ordered Ge1.5Si1.5N4 (R-3m), neutral Si-site vacancy (VSi), 28-site supercell by PBEsol -> average outward breathing displacement of the defect's nearest neighbours 0.160 angstrom, maximum host-atom displacement 0.272 angstrom
diamond-cubic Ge (Fd-3m) by WC -> DOS within ~0.4 eV of EF 0.042 states/eV per atom, Voigt–Reuss–Hill shear modulus 46.62 GPa, Young's modulus (Voigt–Reuss–Hill average) 113.9 GPa, c11 114.1 GPa, c12 45.24 GPa, c44 57.13 GPa [measured: shear modulus = 54.5 GPa (isotropic aggregate from single-crystal data), Young's modulus = 128 GPa, C11 = 128.9 GPa (single crystal, 300 K), C12 = 48 GPa (single crystal, 300 K), C44 = 67.7 GPa (diamond, single crystal, 300 K)]
Pt2Al3 (P-3m1), neutral interstitial O (O_i), biaxially strained by -0.8% in the (0001) plane, cell of 30 atoms by PBEsol -> maximum host-atom displacement 0.226 angstrom
SnSiGe2S4Se4 (Pm) by r²SCAN+rVV10 (remark: doubtful) -> DOS within ~0.4 eV of EF 0.088 states/eV per atom
Pt3SeS5 (P3m1), neutral S-site vacancy (VS) (site 3 of 5), 36-site supercell, all Δμ = 0 relative to the elemental phases by PET-OMAD-S (machine-learned potential) (remark: doubtful: it includes the strain energy of another functional's geometry) -> E_form 1.96 eV
ilmenite CdSnO3 (R-3) by LDA (remark: doubtful: it includes the strain energy of another functional's geometry) -> ΔEf -1.79 eV atom⁻¹
Ti2TaVSi4 (Pmm2) by r2SCAN -> DOS within ~0.4 eV of EF 0.503 states/eV per atom
NiCu2Al (F-43m) by PBEsol -> DOS within ~0.2 eV of EF 0.398 states/eV per atom, average band velocity magnitude at EF 8.105 10⁵ m/s, Voigt–Reuss–Hill shear modulus 40.95 GPa, Young's modulus (Voigt–Reuss–Hill average) 113.7 GPa, c11 172.3 GPa, c12 167.5 GPa
alpha-MoSi2 by PBEsol -> volume per atom 13.3 Å3/atom [measured: volume = 13.42 Å³/atom (diffraction)]
WMoSe4 (Pmmn), sheet, 4 layers by PBE+D3(BJ) -> cleavage energy 0.59 J m⁻²
GaSb, (100)-oriented film, about 11 Å thick, with phosphorus in place of the outermost antimony by LDA -> DOS within ~0.2 eV of EF 0.474 states/eV per atom
MnFeCo(100) surface (I4mm), 4.2 Å thick film by MEAM (force field) -> surface energy per unit area 2.10 J m⁻²